Calculated properties

Within PET-OMat-S (machine-learned potential), cubic Ag2O (space group Pn-3m) is found to have a volume per atom of 19 Å3/atom. In experiments on it, the volume is 17.50 Å³/atom (diffraction).
LaYAl₂O₆ (space group R32) (at 8 GPa) was studied in MACE-MPA-0 (machine-learned potential), where its volume per atom equals 10 Å3/atom.
Within MACE-MPA-0 (machine-learned potential), SnZnTe₂ (space group R3̄m) (at 1 GPa) is found to have a volume per atom of 27 Å3/atom.
GdGaSn2 (space group I-42d) was studied in PBE+U, where its volume per atom equals 26 Å3/atom.
Within PET-OMat-S (machine-learned potential), Sn₂Pb₂CGe₃ (space group R3m) is found to have a volume per atom of 28 Å3/atom.
TiSe₂O₆ (space group P2₁/c) (-3% biaxial strain in the (100) plane) was studied in SevenNet-0 (machine-learned potential), where its volume per atom equals 15 Å3/atom. As measured, unstrained TiSe2O6 (P21/c) has a volume of 13.75 Å³/atom (diffraction).
InGaO₃ (space group R3̄) (+2% biaxial strain in the (0001) plane) was studied in PBE+D3(BJ), where its volume per atom equals 12 Å3/atom. In the lab, unstrained InGaO3 (P63/mmc) shows a volume of 11.42 Å³/atom (diffraction).
ordered Sn₀.₄Ge₀.₃Si₀.₃ (space group Imm2) (-1.5% uniaxial strain along [001]) was studied in PET-OMAD-S (machine-learned potential), where its volume per atom equals 26 Å3/atom.